First-principles data

| Crystal | Symmetry | System | Theory | Remark | Result | measured |
|---|---|---|---|---|---|---|
| LaRhZn | Pnma | - | DFT-r2SCAN | - | magnetic moment 0.00 μ_B/atom | - |
| ScTaC2 | R-3m | - | DFT-r2SCAN | - | formation enthalpy -0.83 eV/atom | - |
| ThNH | Pnma | (100) face | r2SCAN+rVV10 | - | E_surf 1.35 J/m^2 | - |
| CuMg2O2F | R-3m | - | DFT-r2SCAN | - | mean atomic volume 11.6 Å^3/atom | - |
| Lu5Ir2 | C2/c | - | DFT-r2SCAN | - | mean atomic volume 24.1 Å^3/atom | volume 23.72 Å³/atom (diffraction) |
| CsBaPt4 | F-43m | (111) face | DFT-PBE | - | E_surf 0.56 J/m^2 | - |
| 4H-SiC, doped with 10^18.3 cm⁻³ Al, grown at 1700 °C with anion share 1 | - | - | HSE06 defect energies in mass action | - | log₁₀ of the hole density in cm⁻³ 17.26; decimal logarithm of the compensation charge density in cm⁻³ 12.62; solid solubility as log10(atoms/cm³) 19.65; supersaturation (μ − μ_sat) -0.992 eV | - |
| Pt5GaP | P4/mmm | (001) surface, another cut | r2SCAN+rVV10 | - | E_surf 1.87 J/m^2 | - |
| alpha-YSF | P4/nmm | - | DFT-r2SCAN | - | area-weighted mean surface energy from the Wulff construction 0.71 J/m^2; area fraction of the dominant facet family in the Wulff shape 49 %; flatness of the Wulff polyhedron 1.4; elongation of the equilibrium crystal shape 1; ECS sphericity 0.90; formation energy E_f of 5 nm NPs -3.253 eV/atom | - |
| rock-salt YN | - | - | DFT-r2SCAN | - | mean atomic volume 14.7 Å^3/atom | volume 14.50 Å³/atom (diffraction) |
| Ti2CCl2 | R-3m | - | rev-vdW-DF2 | - | crystal density 3.85 g cm⁻³; energy relative to the most stable decomposition products -105 meV per atom; electronic DOS g(EF) 0.33 per eV per atom | - |
| Ba3Pt2 | P-3m1 | - | r2SCAN+rVV10 | - | magnetic moment 0.00 μ_B/atom | - |
| Pt2ZrIn | Fm-3m | (331) face | DFT-r2SCAN | - | electron work function 4.31 eV | - |
| Ba2Pt | P63/mmc | - | DFT-PBE | - | magnetic moment 0.00 μ_B/atom | - |
| silicon containing 10^20.31 boron atoms per cm³, grown in a 10^0 bar hydrogen atmosphere at 500 °C and then heat-treated at 500 °C | - | - | Our DFT code (r2SCAN) | - | log₁₀ of the hole density in cm⁻³ 20.30; supersaturation (μ − μ_sat) 0.628 eV | - |
| GaSb:Zn ([Zn] = 10^20.15 cm⁻³, growth temperature 700 °C, anion share 0.85) | - | - | HSE (33% exact exchange) defect energies in mass action | - | log₁₀ of the hole density in cm⁻³ 20.15; decimal logarithm of the compensation charge density in cm⁻³ 18.03; supersaturation (μ − μ_sat) -0.265 eV | - |
| Rb3Cu8S6 | C2/m | - | DFT-r2SCAN | - | mean atomic volume 19.2 Å^3/atom | volume 19.62 Å³/atom (diffraction) |
| LaPdP | P63/mmc | - | DFT-r2SCAN | - | magnetic moment 0.00 μ_B/atom | - |
| Ba2Y2Rh7 | P-3m1 | - | DFT-PBE | - | crystal density 8.02 g cm⁻³; cohesive energy per atom 5.16 eV/atom; electronic DOS g(EF) 0.88 per eV per atom | - |
| CsBaAs | P4/nmm | (103) surface | r2SCAN+rVV10 | - | E_surf 0.36 J/m^2 | - |
| CaAl12Si4O27 | P-3 | neutral Si vacancy | DFT-r2SCAN | - | net moment change per monovacancy (ΔM_vac) 0.00 μ_B | - |
| Ba3AlSnF5 | R-3m | - | DFT-r2SCAN | - | mean atomic volume 22.6 Å^3/atom | - |
| Cs2NaInBr6 doped with trivalent chromium at an applied pressure of 1.5 GPa | - | - | VASP and PySCF (embedded CASSCF) | - | ²E level 2.358 eV; Stokes shift ΔES(⁴T_2) 0.268 eV; emission photon energy 1.152 eV | - |
| Ce2Th3N6H2 | R-3m | - | r2SCAN+rVV10 | - | formation enthalpy -1.58 eV/atom | - |
| RbInBr2 | I41/amd | - | r2SCAN+rVV10 | - | mean atomic volume 37.5 Å^3/atom | - |
| CH3 bound to the −3%-strained (111) surface of silicon | - | - | Our DFT code (LDA) | counted from the hydrogen-terminated face | surface stress change 0.131 N/m | - |
| strained W (glide −1%, normal +1%) | - | - | PBE in a virtual crystal | counted from the easy core | hard-core energy E_hard 136 meV per b | - |
| Sr6Ni4Ga2O17 | Cc | no spin | r2SCAN+U | - | mean atomic volume 12.1 Å^3/atom | - |
| Th4CN3 | Pm-3m | - | DFT-PBE | - | mean atomic volume 17.8 Å^3/atom | - |
| SrTh2Pt3 | Cmcm | - | DFT-PBE | - | magnetic moment 0.00 μ_B/atom | - |
| Hf-doped SiO₂ of OFF topology with 0 Ge atoms | - | - | Our DFT code (PBE-D4) | - | CH3CN binding energy 90.3 kJ/mol; ρ_calc 1.74 g cm⁻³; Df 6.0 angstrom | - |
| NaPdH | P4/mmm | - | DFT-r2SCAN | - | magnetic moment 0.00 μ_B/atom | - |